crystal, space group, theory, average volume per atom [Å3/atom], experimental value
Ni3Y2, Cmce, r²SCAN, 17.3, -
SrMg5Si2, Immm, r²SCAN, 22.9, -
Tb2BaTe4, Pnma, r²SCAN, 36.1, volume 35.22 Å³/atom (diffraction)
magnesium sesquicarbide, C2/m, r²SCAN, 10.8, -
RbCdGeAs2, P-1, r²SCAN+rVV10, 27.3, "volume 27.30 Å³/atom (173 K, diffraction)"
GaHf2N, P63/mmc, r²SCAN, 15.3, -
Ba3Ge2Si2, Immm, r²SCAN, 29.4, -
AuLaCaSi3, Fmmm, r²SCAN, 21.9, -
MgFeTi4O10, Amm2, r²SCAN, 11.4, -
Ni2Tb5Sb, I4/mcm, r²SCAN+rVV10, 23.9, -
MoZrO5, Pnma, r²SCANh, 15.6, -
Zr4TaN4, I4/m, r²SCAN+rVV10, 12.9, -
Mo3Co2N, P4132, r²SCAN, 12.2, volume 12.34 Å³/atom (diffraction)
Hf3AlN, Cmcm, r²SCAN+rVV10, 16.5, -
MgSrBaP2, Cmc21, r²SCAN+rVV10, 28.3, -
Ba3Ta2O8, R-3m, r²SCANh, 17.4, -
DySb3S6, P21/m, r²SCAN+rVV10, 24.3, -
Nb3TiC4, Cmmm, r²SCAN, 11.0, -
WNiCa2O6, Fm-3m, r²SCAN+U, 11.8, WNiCa2O6 (P21/c): volume 11.50 Å³/atom (diffraction)
vacancy-ordered double perovskite cesium hexachlorotungstate(IV), -, r²SCAN+rVV10, 29.3, "volume 29.87 Å³/atom (293 K, diffraction)"
ordered AgGa0.5Al0.5SeS, C2, HSE06, 23.2, -
Bi4CaO9, P2/c, HSE06, 14.8, -
GeO, P212121, r²SCAN, 15.5, -
Ga3O7P, R3m, r²SCANh, 11.0, "volume 11.06 Å³/atom (293 K, diffraction)"